Compound	Space group	Case	Theory	Remark	Result	experiment
PtNiCu2Al4	Pmmm	+2% biaxial strain in the (001) plane, other dimensions held	r2SCAN	-	DOS near E_F (about ±0.2 eV) 0.234 states/eV per atom; E_strain 10.25 meV per atom; mean in-plane normal stress in the tension-positive convention 6.024 GPa	-
S	P3221, no. 154	at 1.5 GPa	PBE+D3(BJ)	-	volume 21 Å3/atom	S (Fddd) at ambient pressure: volume = 25.76 Å³/atom (298 K, diffraction)
AgCuO	Cmcm, no. 63	-1.5% biaxial strain in the (100) plane	PBEsol	-	first-shell O bond distance (max.) 1.820 Å; out-of-plane strain normal to (100) 1.542 %	-
In8N5P3	P3m1, no. 156	+3% biaxial strain in the (0001) plane, other dimensions held	WC	-	calculated bandgap energy 0.0 eV	-
ordered CoSi0.5Ge0.5	P4/mmm, no. 123	-	LDA	-	total magnetic moment per atom 0.2 μ_B/atom	-
ordered Al0.5Ga0.5N	P3m1, no. 156	-	PBE	-	lowest zone-centre optic mode frequency (negative when imaginary) 116.7 cm^-1; relative permittivity ε_r (electronic contribution, averaged over directions) 5.176; long-wavelength index of refraction (isotropic average) 2.275; double refraction (n_e − n_o) 0.038	Al0.5Ga0.5N (alloy, P63mc): electronic permittivity = 4.4 (film, in the basal plane, infrared ellipsometry)
Ta2Nb2AsBi3	C2, no. 5	+2% biaxial strain in the (001) plane	LDA	-	first-shell Bi bond distance (max.) 2.961 Å; out-of-plane strain normal to (001) -0.861 %	-
BiFeO3	R3m, no. 160	-	r2SCAN	doubtful	relative energy vs. the C2/m polymorph 9.75 meV per atom	-
V2O5	-	sheet, -1.5% uniaxial strain along a shortest lattice vector	PBE	-	lattice parameter along the a axis 3.530 Å; lattice constant b 11.44 Å; mean nearest-neighbour (NN) spacing 1.694 Å; height difference Δz between the highest and lowest atoms 4.407 Å; shortest bond length from V to its first coordination sphere 1.574 Å; first-shell V bond distance (max.) 1.574 Å	-
YScInN3	Imm2, no. 44	-	PBE	-	volume 13 Å3/atom	-
t-HfO2	-	-	LDA	without LO-TO splitting	ω_max(Γ) 686 cm^-1	HfO2 (monoclinic, P21/c): highest zone-centre phonon = 774 cm⁻¹ (highest Raman-active mode, Raman spectroscopy)
GaInNAs	P3m1, no. 156	-	PET-MAD-S 1.6 (machine-learned potential)	-	Voigt–Reuss–Hill shear modulus 45.02 GPa; VRH-averaged elastic modulus E 115.7 GPa; second-order elastic constant C11 157.9 GPa; second-order elastic constant C12 58.61 GPa; second-order elastic constant C13 47.89 GPa; second-order elastic constant C33 184.3 GPa	-
BaCoFeF7	C2, no. 5	-	PBE+U	-	largest on-site spin moment 4.410 μ_B	-
LiBiBr4	C2/m, no. 12	-	HSE06@PBE	-	calculated minimum direct energy gap 3.479 eV	-
MgAl2SiO6	P-3m1	+3% biaxial strain in the (0001) plane	PBE+D3(BJ)	-	hole conductivity effective mass (directional harmonic mean) 1.306 m_e; E_strain 22.62 meV per atom; mean in-plane normal stress in the tension-positive convention 11.39 GPa	-
L11 PtPd	-	-3% biaxial strain in the (0001) plane, other dimensions held	PBEsol	without LO-TO splitting	ω_max(Γ) 245 cm^-1	-